Calculated properties

[HSE06+D3] SrAu2F12 in P-4m2: average volume per atom = 16.9 A^3/atom
[r2SCAN+rVV10] Al4Ge4Te3S in Pm: electron effective mass = 0.27 mₑ
[r²SCAN] LaAlO in P4/nmm, +2% (001) biaxial strain, out-of-plane dimension fixed: average nearest-neighbor distance ⟨dNN⟩ = 2.581 Å, d_min(Al–first shell) = 3.006 Å, distance from aluminum to the furthest atom in its first coordination sphere = 3.006 Å
[HSE] Cu3TaS3Te in R3m, +1% uniaxial strain along [1-100]: computed Eg = 2.51 eV
[MACE-MPA-0 (machine-learned potential)] YNi2In in P63/mmc (remark: without LO-TO splitting): highest Γ-point phonon frequency = 193 cm⁻¹
[r2SCAN+D3(BJ)-ATM] C3H7NO2 in P-1, at 2 GPa: computed Eg = 6.38 eV
[GGA-PBEsol] Ag3SiTe4 in I-42m: average volume per atom = 29.4 A^3/atom
[LDA] Ti3Si in Fm-3m (remark: doubtful): average volume per atom = 14.6 A^3/atom
[r²SCAN] La3FeAl2O9 in Cmmm: ΔEf = -3.36 eV atom⁻¹
[r²SCAN] EuCuAs in I41md: ΔEf = -0.98 eV atom⁻¹
[rSCAN] rock-salt InP: average volume per atom = 20.7 A^3/atom [lab value: InP (F-43m): volume 25.03 Å³/atom (diffraction)]
[GGA-PBEsol] NaAs3O4I2 in Amm2, at 8 GPa: hole effective mass (harmonic mean over directions) = 0.579 mₑ
[MACE-MPA-0 (machine-learned potential)] Zr8Cr in I4/mmm: lowest optical phonon frequency at Γ (imaginary shown as negative) = -39.88 cm⁻¹
[GGA-PBEsol] Ga4Sb3As7 in R3, keeping the Ga4Al3As7 lattice: density of states within about 0.4 eV of the Fermi energy = 0.365 states/eV per atom
[GFN1-xTB (tight binding)] SbGa3P4 in P3m1: lowest optical phonon frequency at Γ (imaginary shown as negative) = -31.58 cm⁻¹
[r2SCAN+D3(BJ)] C3H3N3S3 in P-1, at 1 GPa (remark: doubtful: two programs disagree under rVV10): length of lattice vector a = 6.810 Å [lab value: C3H3N3S3 (P-1): a = 6.969, b = 8.807, c = 11.356 Å (single crystal, 173 K, single-crystal X-ray diffraction, on the paper's own axes)]
[GGA-PBEsol] NbV2Ge in Ama2: ΔEf = -0.32 eV atom⁻¹
[SevenNet-l3i5 (machine-learned potential)] Na4Co3IrTe8 in R-3m: elastic stiffness coefficient c11 = 49.88 GPa, elastic stiffness coefficient c12 = 29.28 GPa, elastic stiffness coefficient c13 = 30.41 GPa, elastic stiffness coefficient c33 = 78.37 GPa, elastic stiffness coefficient c44 = -13.44 GPa
[LDA] NiTi austenite, at 8 GPa: spectral reflectance at 589 nm = 33.85 %, refractive index at 589 nm = 3.059, 589 nm extinction coefficient = 1.422, refractive index at 193 nm = 0.761, 193 nm extinction coefficient = 1.989
[PBEsol+DMFT] SrMnNiGe2 in F222, I-4m2 site ordering: highest long-lived on-site d-electron moment in the paramagnetic (PM) phase = 2.903 μ_B, largest instantaneous d-shell magnetic moment = 3.222 μ_B
[GGA-PBEsol] RbCdInI4Br2 in C2, (001) plane strained biaxially by -0.75%: computed Eg^dir = 2.046 eV
[rVV10] C4O6 in P21/c (remark: doubtful): hole effective mass (harmonic mean over directions) = 5.076 mₑ
[r²SCAN] HfNb2MoAs4 in Pmm2, keeping the TaNb2MoAs4 lattice: average nearest-neighbor distance ⟨dNN⟩ = 2.591 Å, mean Hf-site bond distance (CN = 6) = 2.648 Å
[HSE] Ge2Bi2Te5 in P1, P1 atomic arrangement with 44% mixed pairs: computed Eg = 0.78 eV